Calculated properties

| Formula | Symmetry | System | Theory | Remark | Result | experimental value |
|---|---|---|---|---|---|---|
| GaAl4As2Sb3 | I-4m2 | -1.5% biaxial strain in the (001) plane | HSE06 hybrid DFT | - | cell length a 4.161 Å; lattice constant c 30.28 Å; mass per unit volume 4.389 g/cm3; average nearest-neighbor distance 2.560 Å; shortest bond length from As to its first coordination sphere 2.490 Å; longest As–X distance (X = first-shell neighbor) 2.499 Å | - |
| ordered Hg$_{0.5}$Cd$_{0.5}$Te | R3m | - | r2SCAN meta-GGA | doubtful: the gap is so narrow that the bands may be inverted | electron band mass 0.02 mₑ | - |
| Bi$_2$CaSr$_2$ | Cmc2$_1$ | - | TASK | - | orientationally averaged effective hole mass (harmonic average) 0.301 mₑ | - |
| K2CdSnI6 | R3 | -1% biaxial strain in the (0001) plane | HSE06 hybrid DFT | - | electron band mass 0.34 mₑ | - |
| ScGeIO$_6$ | P312 | in the unit cell of ScPbIO$_6$ | HSE06+BSE | - | optical transition energy (median) 5.891 eV | - |
| ordered TiBr$_{2.5}$I$_{0.5}$ | Amm2 | - | r2SCAN meta-GGA | doubtful: it includes the strain energy of another functional's geometry | ΔH$_f$ -1.50 eV atom⁻¹ | - |
| Ru$_3$Mo | Pmm2 | - | r2SCAN meta-GGA | - | average volume per atom 14.0 A^3/atom | - |
| TaP | I41md | +1.6% uniaxial strain along [110], other dimensions held | r2SCAN meta-GGA | - | calculated energy gap 0.00 eV | unstrained TaP (I41md): band gap = 0 eV (metallic, no gap) |
| MgAg2SiTeSe3 | P1 | - | PET-OMAD-S (machine-learned potential) | - | average volume per atom 25.8 A^3/atom | - |
| ZnCdBeSe$_3$ | Imm2 | - | DFT-LDA | - | average volume per atom 21.6 A^3/atom | - |
| GeI$_4$ | I$\bar{4}$2m | under an applied pressure of 6 GPa | rVV10 | - | average volume per atom 32.8 A^3/atom | GeI4 (Pa-3) at ambient pressure: volume = 42.02 Å³/atom (diffraction) |
| BiInS$_2$ | R$\bar{3}$m | - | OFR2 | - | density of states N(E) averaged over approximately E$_F$ ± 0.2 eV 0.138 states/eV per atom | - |